DFT results

crystal & space group & system & functional & remark & result & observed \\
\hline
CuCdNiF6 & P-31c & - & PBE+U & - & volume 13 Å³/atom & - \\
Sr2TiSnO6 & P4/mmm & - & MS2 & - & calculated band gap 3.3 eV & - \\
MgIr2Al & Fm-3m & on the lattice of MgIr2Si & MS2 & - & density of states within about 0.2 eV of the Fermi level 0.281 states/eV per atom; mean Fermi velocity 9.352 10⁵ m/s & - \\
Mg2CdZn2O5 & R3m & - & DFT (PBEsol) & - & formation energy -1.8 eV/atom & - \\
ScInAl2O6 & R3 & +2% biaxial strain parallel to (10-10) & DFT (PBEsol) & doubtful & hole mass (harmonic mean over directions) 1.899 m_e & - \\
cubic perovskite barium ruthenate & - & uniaxial strain ∥ [111]: +2%, transverse dimensions constant & revPBE & doubtful & density of states within about 0.2 eV of the Fermi level 0.472 states/eV per atom; largest spin moment on one atom 1.278 μB & - \\
CsCl-type VMn & - & -3% biaxial strain parallel to (001) & DFT (r2SCAN) & - & volume 11 Å³/atom & unstrained VMn (Pm-3m): volume 12.19 Å³/atom (diffraction) \\
BaSrHf2O6 & P4/mmm & +2.4% shear, axes [110] and [001] & DFT (r2SCAN) & doubtful & hole mass (harmonic mean over directions) 1.258 m_e & - \\
NaBi2NbO6 & P4mm & - & DFT (PBE) & - & formation energy -1.7 eV/atom & - \\
scheelite-type sodium perrhenate & - & - & HSE06@PBE & - & calculated band gap 5.2 eV & - \\
cubic strontium hafnate & - & - & DFT (r2SCAN) & - & density 7.536 g/cm³; lattice constant a 4.106 Å & a = 4.08 Å (perovskite, cubic perovskite cell); SrHfO3 (perovskite): density 7.74 g/cm³ (from unit-cell volume) \\
cubic barium zirconate & Pm-3m & at 4 GPa & DFT (r2SCAN) & - & shear modulus (Hill average) 106.4 GPa; Young's modulus (Hill average) 266.8 GPa; elastic constant C12 94.62 GPa; elastic constant C44 93.50 GPa; Poisson's ratio (Hill average) 0.254 & BaZrO3 (Pm-3m) at ambient pressure: shear modulus 103 GPa, Young's modulus 243 GPa, Poisson's ratio 0.237 (polycrystal, 96% dense, 298 K) \\
HfMoO5 & Pm & - & PET-OMat-S+D3(BJ) (machine-learned potential) & - & volume 14 Å³/atom & - \\
YSc4N5 & I4/m & - & PET-OMat-S (machine-learned potential) & - & formation energy -1.9 eV/atom & - \\
Bi2SbTe3 & P3m1 & +1% biaxial strain parallel to (0001) & PBE+D3(BJ) & doubtful: the gap is so narrow that the bands may be crossed or inverted & calculated band gap 0.1 eV & - \\
TlSe (thallium monoselenide) & I4/mcm & - & PET-OMAD-S (machine-learned potential) & - & formation energy -0.2 eV/atom & TlSe (α, I4/mcm): formation enthalpy -61 kJ/mol (298.15 K, electrochemical cell) \\
AgAlSeTe & Cc & -1.2% biaxial strain parallel to (001) & DFT (PBE) & - & lattice constant a 8.689 Å; lattice constant b 8.694 Å; lattice constant c 7.253 Å; density 5.061 g/cm³; mean distance to the nearest neighbour 2.547 Å; shortest distance from Ag to its first shell of neighbours 2.678 Å & - \\
HfZr2Ni3 & Amm2 & - & PET-OMat-S (machine-learned potential) & - & volume 17 Å³/atom & - \\
LiAlPF & P63mc & - & DFT (PBEsol) & - & density 2.618 g/cm³; mean distance to the nearest neighbour 2.077 Å; lattice constant a 4.155 Å; lattice constant c 7.117 Å; mean distance from the F site to its 4 nearest neighbours 2.113 Å & - \\
Fe3Co2Ni & Cmmm & +1.5% biaxial strain parallel to (010) & EAM (force field) & doubtful: it relaxed to a cell whose proportions differ from the given one's by over 8% & energy relative to the unstrained cell 4.904 meV/atom; mean in-plane stress, positive in tension 4.424 GPa & - \\
MoP2 (molybdenum diphosphide) & C2/m & +3% biaxial strain parallel to (001) & PET-OMAD-S (machine-learned potential) & - & volume 15 Å³/atom & - \\
ordered Sn0.75Si0.25Te2 & P-3m1 & - & PET-OMat-S (machine-learned potential) & doubtful: it includes the strain energy of another functional's geometry & formation energy -0.1 eV/atom & - \\
ordered PbSi1.5Ge2.5 & I-4m2 & - & PET-MAD-S 1.6 (machine-learned potential) & without LO-TO splitting & highest zone-center phonon frequency 376 cm-1 & - \\
WN & P63mc & - & DFT (r2SCAN) & - & density of states within about 0.2 eV of the Fermi level 0.669 states/eV per atom; mean Fermi velocity 4.059 10⁵ m/s & - \\